DFT results

Compound	Symmetry	measured	Functional	Remark	Result
CaSn2N2	P-3m1	-	r2SCAN+rVV10	without LO-TO splitting	highest phonon wavenumber at q = 0 (without LO–TO splitting) 560 cm^-1
ZrSe2S	P21/m	-	r2SCAN meta-GGA	-	electron band mass 0.30 m_e
Li4Pb2Si3O12	R-3c	-	DD-r2SCANH with spin-orbit coupling	-	computed energy band gap 4.7 eV
AuSnSb	P213	-	r2SCAN meta-GGA	-	solar absorptance α_s (flat surface) 34 %; plasmonic quality factor −ε_1/ε_2 at 633 nm 0.12; 633 nm reflectivity 66 %; daylight transmittance at a film thickness of 10 nm 11 %; ΔR between polarizations at 633 nm 0 points; mean imaginary relative permittivity ε″ due to interband transitions in the 800–2500 nm range 50.5
NaAgWO4	P21	-	HSE06 hybrid DFT	-	computed direct band gap 3.59 eV
InGaO3	R-3	-	HSE06 hybrid DFT	-	formation enthalpy -1.7 eV per atom
Pd3Te2	R32	-	r2SCAN meta-GGA	-	formation enthalpy -0.4 eV per atom
LiAuIn4	P4/nbm	-	r2SCAN meta-GGA	-	volume 22 Å3/atom
Sr6Ni2ZnGe	Pmm2	-	r2SCAN meta-GGA	-	volume 36 Å3/atom
PdP4S5	P42/mnm	-	derived from perturbation theory for the dielectric response (r2SCAN)	-	greatest of the three principal refractive indices 2.68; mean Born effective charge Z* of palladium -2.79 e
Ac3Cu2Ge4(40-1) surface	C2/m	-	r2SCAN meta-GGA	-	electron work function 3.3 eV
Sn2SeBr2	R-3m	-	HSE06+D3	-	volume 30 Å3/atom
BaMg2PbSn	P4/nmm	-	DFT (PBEsol)	-	line resistivity at 8 nm linewidth and 300 K (square cross-section) 41.2 μΩ·cm
TlSbO3	P-31c	-	r2SCAN meta-GGA	-	formation enthalpy -1.4 eV per atom
Nb2ReAu2	I4/mmm	-	DFT (PBEsol)	-	total magnetic moment per atom 0.0 μB per atom
KSn2SbTe4	C2/m	-	r2SCAN+rVV10	-	mass density 5.55 g/cm^3; decomposition energy (negative if stable) 6 meV/atom; cohesive energy per atom 3.03 eV per atom
Rb2Cu2ZrSe4	C222	-	r2SCAN+rVV10	-	total magnetic moment per atom 0.0 μB per atom
ordered MgPd2Sn0.5Si0.5	P4/mmm	-	r2SCAN meta-GGA	-	mass density 8.29 g/cm^3; decomposition energy (negative if stable) 45 meV/atom; cohesive energy per atom 4.10 eV per atom; density of states at the Fermi level 0.36 per eV per atom
rhombohedral perovskite LaAlO3	-	electronic permittivity = 4.51 (perovskite, single crystal, FTIR reflectivity with factorized TO-LO fit)	r2SCAN meta-GGA	-	electronic contribution to the dielectric constant 4.40; lowest Γ-point optical vibrational wavenumber 33 cm^-1; highest zone-centre phonon wavenumber with the longitudinal-optical (LO) correction 767 cm^-1; average polar-mode frequency ⟨ω⟩ 190 cm^-1
Bi2SeI	R-3m	-	rev-vdW-DF2	-	mass density 7.36 g/cm^3; decomposition energy (negative if stable) 20 meV/atom; density of states at the Fermi level 0.05 per eV per atom
Zr(SCN)2S	P-1	-	r2SCAN+rVV10	without LO-TO splitting	highest phonon wavenumber at q = 0 (without LO–TO splitting) 2102 cm^-1
ilmenite NaSbO3	R-3	-	r2SCAN, averaged at 300 K	-	avg. m_h* 9.88 m_e
Sc2PCl2	P-3m1	-	r2SCAN+rVV10	-	volume 21 Å3/atom
NaVN2	R-3m	-	r2SCAN+rVV10	-	formation enthalpy -0.8 eV per atom